crystal, symmetry, case, measured, functional, remark, result
Ge3 Si1, "R-3m, No. 166", "neutral antisite Ge on the Si sublattice (Ge_Si), supercell size: 72 atoms, chemical potential limit: Si-rich", -, DFT (PBE), -, defect formation energy -0.06 eV
gallium aluminum arsenide Ga3AlAs4, "Amm2, No. 38", "Bi on the As site (Bi_As) (next to 4 Ga), on 1 of 16 sublattice sites", -, DFT (PBE), -, ΔE_sub 1.15 eV
titanium tin niobium sulfide TiSn2NbS8, "P3m1, No. 156", "As on the S site (As_S) (site 2 of 8), with 4.17% arsenic", -, optB88-vdW, -, density of states within about 0.4 eV of the Fermi energy 0.283 states/eV per atom
magnesium cadmium mercury telluride Mg2CdHgTe4, "P1, No. 1", "neutral vacancy on the Te sublattice (V_Te) (next to 2 Cd and 2 Mg), 32-site supercell, all Δμ = 0 relative to the elemental phases", -, PBE+D3(BJ), doubtful: it includes the strain energy of another functional's geometry, defect formation energy 2.74 eV
CsRbSnCl6, F-43m, -, -, DFT (PBE), doubtful: it includes the strain energy of another functional's geometry, formation energy per atom -1.53 eV/atom
Cd5 Se1 Te4, "R3m, No. 160", -, "Cd5 Se1 Te4 (alloy, F-43m): band gap 1.43 eV (photoluminescence)", r2SCAN meta-GGA, -, computed Eg^dir 0.785 eV
tungsten molybdenum carbide WMoC, "P3m1, No. 156", "(11-20) facet, 6.1 Å thick", -, DFT (PBEsol), -, E_vac − EF 4.29 eV
TiIrSi2, P21/m, "(010) surface, 6.0 Å film", -, PET-OMat-S (machine-learned potential), -, surface energy σ 1.38 J/m^2